With r2SCAN, we obtain for a (110) slab of NiW (P4/mmm, No. 123) (d_slab = 11.2 Å) a workfunction of 4.39 eV.
Calculations on ScHfCu2 (P4/mmm, No. 123) with PBEsol yield an average volume per atom of 16.5 Å3/atom.
With PET-OMat-S (machine-learned potential), we obtain for Ge on the Si site (Ge_{Si}) (3-fold site) in WRuSi (P31m, No. 157) (1 out of 9) a substitution energy of 1.13 eV.
Calculations on a sheet of HfSn2STe3Se2 with PBE (remark: doubtful: it includes the strain energy of another functional's geometry) yield an enthalpy of mixing from the two-dimensional end members HfSn2SSe5 and HfSn2STe5 of the same structure type of 24.27 meV per atom.
Calculations on a (100) slab of IrPdSi2 (Pmn2_1, No. 31) (d_slab = 5.2 Å) with r2SCAN yield an average DOS within approximately ±0.4 eV of the Fermi level of 0.348 states/eV per atom.
Calculations on a neutral Sn vacancy (V_{Sn}) (site 1 of 2) in LiSbSn2O6 (R3, No. 146) (periodic cell with 30 atoms) with LDA (remark: doubtful) yield a total spin magnetic moment of the cell of 0.115 Bohr magnetons and a maximum site-projected spin moment of 0.036 Bohr magnetons.
With optB88-vdW, we obtain for a sheet of ZrSeTe (P3m1) (1 layer) (remark: doubtful: it includes the strain energy of another functional's geometry) a formation energy per atom of -1.06 eV atom⁻¹.
With LDA, we obtain for a neutral Cl vacancy (V_{Cl}) in CaFCl (P4/nmm, No. 129) (biaxially strained by +0.75% in the (001) plane, cell of 24 atoms) a maximum site-projected spin moment of 0.037 Bohr magnetons.
Calculations on Ti substituting for Sn in AgSnSe2 (R-3m) (25% Ti) with r2SCAN yield an a-axis length of 4.007 angstrom, a lattice parameter c of 19.55 angstrom, an avg. dopant–NN distance (6 neighbors) of 2.658 angstrom and a change in cell volume per atom of -1.813 %.
With PBEsol, we obtain for a (010) surface slab of Ta2O5 (t ≈ 13 Å, outermost O atoms replaced with S) an average DOS within approximately ±0.2 eV of the Fermi level of 0.558 states/eV per atom.
With LDA, we obtain for a (100) surface slab of Co4Pd3 (~10 Å thick ({211} of the parent cubic lattice), outermost Pd replaced by Ir) an average DOS within approximately ±0.2 eV of the Fermi level of 1.197 states/eV per atom, a spin polarisation in the vicinity of the Fermi level of -47.18 % and a maximum site-projected spin moment of 1.801 Bohr magnetons.
With PBE, we obtain for the (11-20) surface of WC-type MoN (P-6m2) (4.3 Å film) a calculated band gap Eg of 0.00 eV. In experiments on bulk MoN (hexagonal, ordered, P63mc), the band gap is 0 eV (a metal, no gap).
Calculations on TiNbCN (P-6m2, No. 187) with PET-OMat-S (machine-learned potential) yield a shear modulus (VRH average) of 69.40 GPa, an aggregate Young's modulus Y (VRH) of 188.0 GPa, a second-order elastic constant C11 of 271.2 GPa, a second-order elastic constant C12 of 232.1 GPa, a second-order elastic constant C13 of 101.3 GPa and a second-order elastic constant C33 of 536.2 GPa. When TiNbCN (alloy, Fm-3m) is measured, the Young's modulus is 460 GPa (sound velocity).
With LDA, we obtain for tetragonal SrHfO3 an average volume per atom of 13.1 Å3/atom.
Calculations on SrSn3 (Pm-3m, No. 221) with PBE yield a formation energy per atom of -0.39 eV atom⁻¹.
Calculations on NaLi3Nb4O12 (C2, No. 5) with r2SCAN yield a mean Li–neighbor distance (4 nearest neighbors) of 2.074 angstrom and a mean Na–neighbor distance (4 nearest neighbors) of 2.474 angstrom.